Computed values

[PET-OMat-S (machine-learned potential)] ZnCd4SSe4 (Imm2): G_VRH = 17.88 GPa, E_Hill = 47.74 GPa, ν_VRH = 0.335, polycrystalline longitudinal elastic wave velocity vl = 3.737 km s⁻¹, transverse sound velocity vt of the polycrystalline aggregate = 1.861 km s⁻¹, elastic-constant Debye temperature TD = 205.3 K
[r2SCAN+D3(BJ)-ATM] delafossite ScCuO2 (R-3m), -2.4% uniaxial strain along [1-100], other dimensions held: E_strained − E_unstrained = 5.328 meV atom⁻¹, longitudinal stress in uniaxial tension (+) or compression (−) = -5.725 GPa
[PET-OMat-S (machine-learned potential)] Cs3TaSeTe3 (R3m): volume per atom = 49.3 Å³ per atom
[M06-SX] Ag3NbS2TeSe (Cm) (remark: doubtful: it includes the strain energy of another functional's geometry): energy of mixing ΔE_mix (reference states: Ag3NbS2Se2 and Ag3NbS2Te2, both in space group Cmm2) = -4.316 meV atom⁻¹
[GGA-PBEsol] AgZrTa (Cmme): mass density = 11.28 g/cm³, average nearest-neighbor distance = 2.839 Å, cell length a = 3.571 Å, b = 4.612 Å, unit-cell edge length c = 13.59 Å, average Ag-site bond length (14 nearest neighbors) = 3.074 Å
[PBEsol+SOC] GaAl2P3 (I-4m2): computed electronic band gap = 1.44 eV
[r²SCAN] ZrSn2 (I4/mcm), on the lattice of NbSn2: average nearest-neighbor distance = 2.905 Å, average Zr-site bond length (10 nearest neighbors) = 2.928 Å
[PBEsol+SOC] V2Co3 (I4/mmm): D(E) averaged from about 0.2 eV below to about 0.2 eV above EF = 1.018 states/eV per atom, maximum local spin moment = 1.153 μB, maximum on-site orbital magnetic moment (absolute value) = 0.051 μB
[r²SCAN] AgNa2BiBr6 (R3): frequency of the lowest Γ-point optical mode (negative values denote imaginary frequencies) = 40.43 1/cm, ε∞ (isotropic average) = 4.138, directionally averaged long-wavelength refractive index = 2.034, ne − no = 0.038
[r2SCAN+D3(BJ)-ATM] titanium tritelluride (TiTe3) (P21/m): D(E) averaged from about 0.4 eV below to about 0.4 eV above EF = 0.334 states/eV per atom
[r²SCAN] Pb3MgSnTe5 (R3m): volume per atom = 32.7 Å³ per atom
[PET-OMat-S (machine-learned potential)] MgCdSn2SbAs3 (Cm): formation energy per atom = -0.16 eV per atom
[PET-MAD-S 1.6 (machine-learned potential)] BeCd2S2Se (Imm2): bulk modulus = 65 GPa
[PET-OMAD-S (machine-learned potential)] BaSrSi (F-43m): G_VRH = 8.82 GPa, E_Hill = 23.37 GPa, stiffness matrix element C11 = 50.66 GPa, stiffness matrix element C12 = 7.96 GPa, stiffness matrix element C44 = 4.41 GPa, ν_VRH = 0.325
[HSE] AuZn4 (I4/mmm) (remark: doubtful: this method may have relaxed the cell to another structure than the given one): frequency of the lowest Γ-point optical mode (negative values denote imaginary frequencies) = 69.39 1/cm
[revTPSS] Cu3Ni (I4/mmm): D(E) averaged from about 0.2 eV below to about 0.2 eV above EF = 0.450 states/eV per atom, average band velocity magnitude at EF = 5.543 10⁵ m/s
[GGA-PBEsol] MgCd2ZnTe4 (R3m): harmonic average of the effective mass of holes over crystal directions = 0.200 m_e, G_VRH = 14.72 GPa, E_Hill = 39.47 GPa, stiffness matrix element C11 = 64.13 GPa, stiffness matrix element C12 = 30.71 GPa
[PET-OMAD-S (machine-learned potential)] PdSi (P4/nmm): G_VRH = 45.40 GPa, E_Hill = 124.5 GPa, stiffness matrix element C11 = 170.5 GPa, stiffness matrix element C12 = 154.7 GPa, stiffness matrix element C13 = 126.3 GPa, stiffness matrix element C33 = 315.5 GPa
[PET-OMAD-S (machine-learned potential)] TiNbAl2 (Fm-3m): frequency of the lowest Γ-point optical mode (negative values denote imaginary frequencies) = 170.8 1/cm
[OFR2] molybdenum phosphide (MoP) (P-6m2): volume per atom = 14.3 Å³ per atom [experimental value: volume 14.35 Å³/atom (diffraction)]
[HLE17] La2FeAlO6 (I4/m), +3% biaxial strain in the (001) plane (remark: not the ground state): computed electronic band gap = 0.00 eV
[SevenNet-0 (machine-learned potential)] Cu2InGaSe2S2 (Fmm2), -0.75% uniaxial strain along [010] (remark: without LO-TO splitting): ω_max(Γ) = 282 1/cm
[r²SCAN] Ge3Sn2SeTe4 (I4mm) (remark: doubtful: the gap is so narrow that the bands may be crossed or inverted): computed minimum direct band gap = 0.200 eV
[DFT-LDA] BaIrNiGa (R3m): formation energy per atom = -0.28 eV per atom